First-principles data

r²SCAN+rVV10 run on rhombohedral Sb2Te2S [R-3m, rhombohedral] finished: mean atomic volume = 30.1 Å³ per atom
DFT (PBEsol) run on alpha-Y2Si2O7 finished: mean atomic volume = 12.1 Å³ per atom [measured: volume = 11.89 Å³/atom (diffraction)]
r2SCAN meta-GGA run on monoclinic Sc5Se6 [C2/m, monoclinic] finished: mean atomic volume = 21.8 Å³ per atom
r²SCAN+U run on trigonal Mn4Nb2O9 [P-3c1, trigonal] finished: mean atomic volume = 11.7 Å³ per atom [measured: volume = 11.74 Å³/atom (diffraction)]
r2SCAN meta-GGA run on tetragonal RhNbO4 [I4_1md, tetragonal] finished: mean atomic volume = 11.2 Å³ per atom
r2SCAN meta-GGA run on monoclinic KCu3WS4 [P2, monoclinic] finished: mean atomic volume = 22.6 Å³ per atom
r2SCAN meta-GGA run on tetragonal KPd8Se4Br8 [P-4m2, tetragonal] finished: mean atomic volume = 27.5 Å³ per atom
r²SCAN+rVV10 run on cubic IrSbTe [P2_13, cubic] finished: mean atomic volume = 22.1 Å³ per atom
r2SCAN meta-GGA run on CuAl2Sn2As5 [C2] finished: mean atomic volume = 24.4 Å³ per atom
r²SCAN+rVV10 run on triclinic Ru4Ir6Sb11Te9 [P1, triclinic] finished: mean atomic volume = 22.6 Å³ per atom
r²SCAN+rVV10 run on tetragonal ScAlTeO6 [P4_2nm, tetragonal] finished: mean atomic volume = 10.6 Å³ per atom
r2SCAN meta-GGA run on tetragonal ordered Cd0.5Zn0.5F2 [I4_1/a, tetragonal] finished: mean atomic volume = 12.4 Å³ per atom
r²SCAN+rVV10 run on triclinic (H3O)6Sn2SbCl18·24H2O [P-1, triclinic], spin-paired calculation finished: mean atomic volume = 11.0 Å³ per atom
r²SCAN+rVV10 run on monoclinic KPb2BiSe2S2 [C2/m, monoclinic] finished: mean atomic volume = 28.2 Å³ per atom
r2SCAN meta-GGA run on Ti3Si2 [P6322] finished: mean atomic volume = 15.2 Å³ per atom
r2SCAN meta-GGA run on tetragonal Sr5Ge3 [P4/ncc, tetragonal] finished: mean atomic volume = 32.9 Å³ per atom [measured: Sr5Ge3 (I4/mcm): volume = 32.61 Å³/atom (298 K, diffraction)]